| formula | symmetry | case | method | remark | result | experiment |
|---|---|---|---|---|---|---|
| Zn₄S₂SeTe | Pm | - | DFT (PBEsol) | without LO-TO splitting | highest zone-center phonon frequency 313 cm-1 | - |
| Sc₅RuAl₄ | P4/mmm | - | r2SCAN+D3(BJ) | - | formation energy -0.57 eV/atom | - |
| La2S3 | C2/c | - | DFT (PBEsol) | - | lowest optical phonon at the zone centre (negative if imaginary) 63.35 cm⁻¹; mean lattice thermal conductivity at 300 K 2.180 W/(m K); mean lattice thermal conductivity at 300 K with a single isotope of each element 2.185 W/(m K) | La2S3 (phase not stated): thermal conductivity 2.3 W/(m K) (293 K) |
| MoPt2-type VNi₂ | - | - | PET-OMAD-S (machine-learned potential) | - | lowest optical phonon at the zone centre (negative if imaginary) 186.8 cm⁻¹ | - |
| β-AuSe | - | +1% strain applied along the [001] axis | rVV10 | - | lowest optical phonon at the zone centre (negative if imaginary) 52.95 cm⁻¹ | - |
| HfTiZnIn | P4mm | - | DFT (PBEsol) | - | elastic constant C13 92.08 GPa; elastic constant C33 154.4 GPa; elastic constant C44 82.47 GPa; Poisson's ratio (Hill average) 0.300; longitudinal speed of sound in a polycrystal 4.397 km/s; transverse speed of sound in a polycrystal 2.350 km/s | - |
| RuPt | P4/mmm | +1.8% shear strain between [100] and [001] | DFT-LDA | - | lowest optical phonon at the zone centre (negative if imaginary) 163.3 cm⁻¹ | - |
| Ti₂CuAl | Amm2 | - | PET-OMAD-S (machine-learned potential) | - | shear modulus (Hill average) 62.20 GPa; Young's modulus (Hill average) 158.4 GPa; Poisson's ratio (Hill average) 0.273; longitudinal speed of sound in a polycrystal 6.246 km/s; transverse speed of sound in a polycrystal 3.491 km/s; elastic Debye temperature 467.6 K | - |
| KTaO3 | Pm-3m | +2.4% uniaxial strain along [001] | vdW-DF-C09 | - | volume 12.9 Å³/atom | unstrained KTaO3 (Pm-3m): volume 12.69 Å³/atom (298 K, diffraction) |
| NbGa | Cmcm | - | r2SCAN meta-GGA | without LO-TO splitting | highest zone-center phonon frequency 299 cm-1 | - |
| Nb₂Ru | P-3m1 | pressurized to 8 GPa | DFT (PBEsol) | - | density of states within about 0.2 eV of the Fermi level 0.481 states/eV per atom | - |
| TiMoSSe₃ | P3m1 | (0001)-plane biaxial strain: +1.6% | vdW-DF3-opt2 | - | volume 20.8 Å³/atom | - |